Computed values

Task: estimate the r²SCAN result for L10 AuCu [P4/mmm] (remark: doubtful: the k-mesh, or the interpolation on it, may be too coarse).
Answer: lattice parameter a 2.871 Å and unit cell dimension c 3.531 Å
Experimentally, AuCu (P4/mmm) has a = 2.8, c = 3.67 Å (diffraction).

Q: What does GGA-PBEsol give for Y2NiP [Amm2]?
A: The cell volume per atom is 20 Å³ per atom.

Q: What does SevenNet-l3i5 (machine-learned potential) give for the (110) surface of NaBa2RuO6 [Fm-3m] (11.6 Å thick film)?
A: The surface formation energy is 0.6 J/m².

Q: What does GGA-PBEsol give for the (010) surface of WAs2 (tungsten diarsenide) [Cmc2_1] (17.6 Å thick film)?
A: The surface formation energy is 1.2 J/m².

Task: estimate the rVV10 result for an atomically thin sheet of ZrSn3Se8 [P2/m] (1 ML).
Answer: calculated electronic band gap 0.0 eV

Task: estimate the r2SCAN+SOC result for lead at the aluminum position in IrCuAl2 [Fm-3m] (on 1 of 16 sublattice sites) (remark: doubtful).
Answer: substitution energy E_sub 3.5 eV

Q: What does AM05 give for Cu7In6 [R-3m]?
A: The calculated electronic band gap is 0.0 eV.

Task: estimate the r2SCAN+rVV10 result for arsenic at the tellurium position in WMo2S5Te [P3m1] (on 1 of 7 sublattice sites).
Answer: lattice parameter a 3.227 Å, unit cell dimension c 18.93 Å, mean dopant–neighbour distance over the 3 closest atoms 2.549 Å and atomic volume change ΔΩ/Ω0 -0.867 %

Q: What does BEEF-vdW give for Cr3B4 [Immm]?
A: The density of states N(E) averaged over approximately EF ± 0.4 eV is 0.670 states/eV per atom.

Q: What does HSEsol give for Mg5VO6 [C2/m]?
A: The calculated electronic band gap is 2.9 eV.

Task: estimate the rVV10 result for TeBr4 (tellurium tetrabromide) [C2/c] (remark: doubtful: it relaxed to a cell whose proportions differ from the given one's by over 8%).
Answer: calculated widest band gap in the vicinity of the Fermi level 1.962 eV and calculated energy gap between occupied and unoccupied states 1.962 eV

Task: estimate the r²SCAN result for zinc-blende manganese(II) telluride.
Answer: Voigt–Reuss–Hill shear modulus 12.55 GPa, E_VRH 34.29 GPa, single-crystal elastic constant C11 52.94 GPa, single-crystal elastic constant C12 37.45 GPa, single-crystal elastic constant C44 17.35 GPa and largest local spin magnetic moment μ_spin 4.642 Bohr magnetons
Experimentally, MnTe (F-43m) has a Young's modulus of 34 GPa (film, nanoindentation on the), a C11 of 50 GPa (film, Brillouin light scattering), a C12 of 31 GPa (film, Brillouin light scattering) and a C44 of 14.7 GPa (film, Brillouin light scattering). Experimentally, MnTe (NiAs type, P63/mmc) has an ordered moment of 5 μB (for Mn).

Task: estimate the vdW-DF result for tin at the germanium position in Cs2GeSb2 [C2/c] (on 1 of 6 sublattice sites) (remark: doubtful: it includes the strain energy of another functional's geometry).
Answer: substitution energy E_sub -0.2 eV

Q: What does Stillinger-Weber (force field) give for HgZn4S3Te2 [R3m]?
A: The bulk modulus B0 is 89 GPa.

Q: What does GGA-PBEsol give for K2Mg2AsSb [P4mm] (remark: doubtful)?
A: The hole effective mass (harmonic mean over directions) is 0.545 m0.

Q: What does GGA-PBEsol give for Zr3MnIn6 [Pm]?
A: The density of states N(E) averaged over approximately EF ± 0.4 eV is 0.523 states/eV per atom, the electron spin polarization in an energy window around EF is -10.79 %, the largest local spin magnetic moment μ_spin is 3.490 Bohr magnetons and the mixing energy relative to Mn2In3 and Zr2In3 in the P4/m structure is 3.127 meV/atom.

Q: What does PET-MAD-S 1.6 (machine-learned potential) give for Au2AgCuIn [R3m]?
A: The Voigt–Reuss–Hill shear modulus is 15.70 GPa, the E_VRH is 44.74 GPa, the single-crystal elastic constant C11 is 103.2 GPa, the single-crystal elastic constant C12 is 90.03 GPa, the single-crystal elastic constant C13 is 92.97 GPa and the single-crystal elastic constant C33 is 167.9 GPa.

Task: estimate the rSCAN result for scandium at the yttrium position in beta-yttrium pyrosilicate (on 1 of 6 sublattice sites) (remark: doubtful: it includes the strain energy of another functional's geometry).
Answer: substitution energy E_sub 0.4 eV

Task: estimate the r2SCAN+SOC result for Hf2ZrC2N [P-3m1].
Answer: density of states N(E) averaged over approximately EF ± 0.4 eV 0.151 states/eV per atom

Q: What does LDA give for BeCdSe2 [Pmc21]?
A: The calculated widest band gap in the vicinity of the Fermi level is 1.434 eV and the calculated energy gap between occupied and unoccupied states is 1.434 eV.

Task: estimate the r2SCAN+D3(BJ)-ATM result for the (100) surface of Sc4GeO8 [C2/m] (10.1 Å thick film).
Answer: EA 4.2 eV

Task: estimate the r²SCAN result for a neutral tungsten-on-niobium antisite defect in NbW2 [P-3m1] (cell size N_atoms = 36).
Answer: density of states N(E) averaged over approximately EF ± 0.4 eV 0.445 states/eV per atom

Q: What does HSE12s give for the (100) surface of MgNi2Si2 [I4/mmm] (7.6 Å thick film)?
A: The calculated electronic band gap is 0.0 eV.

Q: What does HSE06@PBE give for the (010) surface of KCNS [Pbcm] (13.1 Å thick film)?
A: The calculated smallest valence-to-conduction band gap at the same k-point is 5.353 eV.